tetragonal UAsS [I4/mmm, no. 139] by N12 → magnetic moment 0.8 μB per atom; vs expt.: UAsS (P4/nmm): saturation moment per atom = 0.39 μB (4.2 K, spontaneous moment from easy-axis magnetisation)
Al8Sn [I4/mmm] by PET-MAD-S 1.6 (machine-learned potential) → bulk modulus 81 GPa
Rb2AgTlF6 [C2/m], +2% uniaxial strain along [100] by M08-SO → calculated band gap 5.9 eV
monoclinic K2Li2HfS4 (potassium lithium hafnium sulfide) [C2/m, no. 12] by r2SCAN+rVV10+SOC (remark: doubtful) → hole mass (harmonic mean over directions) 0.755 m_e
monoclinic C6H2F4O2 [P21/c, no. 14], at 0.5 GPa by mBEEF (remark: doubtful) → hole mass (harmonic mean over directions) 6.041 m_e
orthorhombic WHfS4 (tungsten hafnium sulfide) [Cmm2, no. 35] by DFT-LDA → density of states within about 0.2 eV of the Fermi level 0.594 states/eV per atom
CClN [I4mm] by rVV10 → calculated smallest direct gap 5.181 eV
monoclinic BaMo2O5 (barium molybdenum oxide) [C2/m, no. 12] by PET-OMat-S (machine-learned potential) → volume 14 Å³ per atom
orthorhombic TiMoAs2 (titanium molybdenum arsenide) [Pmc21, no. 26], uniaxially strained by +1% along [001] by r²SCAN → density of states within about 0.2 eV of the Fermi level 0.416 states/eV per atom, energy relative to the unstrained cell 0.751 meV/atom, uniaxial stress, positive in tension 1.512 GPa
tetragonal CaAg2GeS4 [I-42m, no. 121] by HSE → volume 22 Å³ per atom
orthorhombic Na2HgSnS2Te2 [Fmm2, no. 42], uniaxially strained by +1.5% along [001] by HSEsol → calculated smallest direct gap 0.856 eV
rhombohedral S [R-3, no. 148], (11-20) plane strained biaxially by -1.5% by PET-MAD-S 1.6+D3(BJ) (machine-learned potential) → energy relative to the unstrained cell 0.636 meV/atom, mean in-plane stress, positive in tension -0.323 GPa
trigonal Hf2VS4Se2 [P3m1, no. 156] by rev-vdW-DF2 → volume 22 Å³ per atom
Cu3PSSe3 [Cm] by r²SCAN → formation energy -0.2 eV per atom
monoclinic Ta-Ag-Au compound Ta16AgAu [C2/m, no. 12] by HSE → calculated band gap 0.0 eV
BaCaTi2O6 [Cm], on the lattice of BaSrTi2O6 by r²SCAN → mean distance to the nearest neighbour 2.030 Å, mean distance from the Ca site to its 12 nearest neighbours 2.767 Å